Calculated properties

formula, space group, method, energy of formation [eV/atom], observed
orthorhombic Si6Ta2W, #21, rev-vdW-DF2, -0.39, -
tetragonal Na3O4P, -, DFT-r2SCAN, -2.37, "formation enthalpy = -460 kcal/mol, or -2.49 eV/atom (298 K)"
tetragonal CNbTi2Zn, #123, DFT-PBE, -0.39, -
trigonal AlAs2KZn, #156, DFT-r2SCAN, -0.57, -
orthorhombic S3Sb2, -, r2SCAN+rVV10, -0.29, formation enthalpy = -36 kcal/mol (298 K)
triclinic BeC8Cd3N8S8, #1, DFT-r2SCAN, 0.02, -
trigonal BCN, #156, DFT-r2SCAN, -0.75, -
cubic AsMgNi2, #225, DFT-r2SCAN, -0.17, -
orthorhombic GeSiZr, #63, DFT-r2SCAN, -0.63, -
hexagonal F3Li4O2, #187, DFT-r2SCAN, -2.43, -
trigonal BaO6TeTi, #149, DFT-HSE06, -2.32, -
pyrochlore O3W, -, DFT-r2SCAN, -2.26, O3W (P21/c): formation enthalpy = -842.9 kJ/mol
monoclinic PtV5, #12, DFT-r2SCAN, -0.30, -
wurtzite-stannite Ag2GeS4Zn, -, r2SCAN+rVV10, -0.46, "Ag2GeS4Zn (phase not stated): formation enthalpy = -449.2 kJ/mol (298.15 K, from equilibrium with GeS, GeS2 and ZnS, extrapolated from about 500 K, EMF of galvanic cells)"
tetragonal F5LiTl4, #87, DFT-r2SCAN, -2.13, -
tetragonal BiI2O2Sb, #99, r2SCAN+rVV10, -1.00, -
cubic Cd2GaLi, #225, DFT-r2SCAN, -0.12, -
rhombohedral S3SbTl3, #160, DFT-r2SCAN, -0.43, -
tetragonal BNa3Pt2, #127, DFT-r2SCAN, -0.26, -
Te7O12F4, C2, r2SCAN+rVV10, -1.36, -
ZrFeSi, Pnma, DFT-PBE, -0.77, -
cubic Ge4Mg7, #215, DFT-r2SCAN, -0.18, -
tetragonal Ca2CuLiSb4, #115, DFT-PBEsol, -0.58, -
hexagonal HgKPb, #194, DFT-r2SCAN, -0.20, -
CdGaAlTe4, I-4, DFT-r2SCAN, -0.51, -
tetragonal NaSe2Tl, #122, DFT-r2SCAN, -0.69, -
NaAlSiO4, P1, r2SCAN+rVV10, -2.98, "NaAlSiO4 (nepheline, P63): formation enthalpy = -3.0823 eV/atom (298 K)"
1T-S2Ti, -, optB86b-vdW, -1.40, "formation enthalpy = -407.1 kJ/mol (hexagonal, 298 K)"
trigonal Hf4NZr4, #156, DFT-r2SCAN, -0.46, -
tetragonal Ba2Bi2K4O, #139, r2SCAN+rVV10, -1.17, -
rhombohedral Ga2Se3, #160, r2SCAN+rVV10, -0.61, "Ga2Se3 (cubic, F-43m): formation enthalpy = -408.8 kJ/mol (298 K)"
orthorhombic CsF7Sb2, #42, DFT-r2SCAN, -2.61, -